Crystal	Space group	Theory	Result	observed
HfTaInC	R3m, rhombohedral	r2SCAN	formation energy -0.61 eV per atom	-
BaLa2CoS5	I4/mcm	PBE	density 4.89 g/cm³; energy above competing phases 54 meV/atom; cohesive energy 5.17 eV/atom	-
sodium yttrium oxide	R3m, rhombohedral	HSE06	calculated least direct gap 5.58 eV; density 4.28 g/cm³; energy above competing phases 34 meV/atom	-
LuAgS2	R-3m, rhombohedral	HSE06	calculated band gap 3.07 eV	-
CuFeF7	P-1, triclinic	r2SCAN	largest atomic moment 2.95 μB; magnetisation 0.00 T; lead of parallel spins over the best other order -148 meV per magnetic atom	-
TiMn2B4	Immm, orthorhombic	r2SCAN	magnetic moment 0.66 μB per atom	-
LaNiB4	Cmmm	r2SCAN	bulk modulus 163 GPa	-
Cs2Hg3Se4	Ibam, orthorhombic	r2SCAN+rVV10	density 6.81 g/cm³; cohesive energy 2.38 eV/atom	density = 6.83 g/cm³ (orthorhombic, X-ray density)
LiMnPdGe	F-43m	r2SCAN	largest atomic moment 4.05 μB; magnetisation 0.85 T; size of the spin polarisation at Fermi level 31 %; lead of parallel spins over the best other order 118 meV per magnetic atom	-
VRh4Pt4	I4/mmm, tetragonal	r2SCAN	volume 14.3 Å³ per atom	-
cadmium metagermanate ilmenite	-	r2SCAN	volume 11.3 Å³ per atom	CdGeO3 (C2/c): volume = 13.41 Å³/atom (diffraction)
SiH	P-3m1, trigonal	PBE	formation energy 0.03 eV per atom	-